DFT results

| compound | symmetry | case | method | volume [Å³ per atom] | experiment |
|---|---|---|---|---|---|
| BiCdNa | P-62m, #189 | - | r2SCAN | 28 | - |
| InNi4Zr | F-43m, #216 | - | r2SCAN | 13 | - |
| Fr2Rb2OBr2 | I4/mmm | - | r2SCAN+rVV10 | 39 | - |
| FeCuF5 | P2/m, #10 | - | PBE | 15 | - |
| ScCsO2 | P6_3mc, #186 | - | PBE | 24 | - |
| TiSrTeO6 | P312, #149 | - | r2SCANh | 14 | - |
| Cu4TiTe4 | P-42m | - | r2SCAN | 24 | - |
| ErRh2Si | Cmcm | no spin | PBE | 18 | - |
| Ni2Ag3F7 | Immm, #71 | - | r2SCAN+U | 13 | - |
| CsPbPS4 | P212121 | - | PBEsol | 28 | CsPbPS4 (Pnma): volume 28.09 Å³/atom (293 K, diffraction) |
| FeMnLa2Si2 | P-4m2, #115 | - | r2SCAN | 21 | - |
| Sr6Au2Pb | Immm | - | r2SCAN | 37 | - |
| BiY3S6 | P2_1/m, #11 | - | r2SCAN+D4 | 27 | - |
| MnTiB2O6 | R-3, #148 | - | r2SCAN+U | 10 | - |
| Be4HfScC4 | P-3m1, #164 | - | r2SCAN+rVV10 | 9 | - |
| Lu2AgF7 | C2/m | - | HSE06 | 13 | - |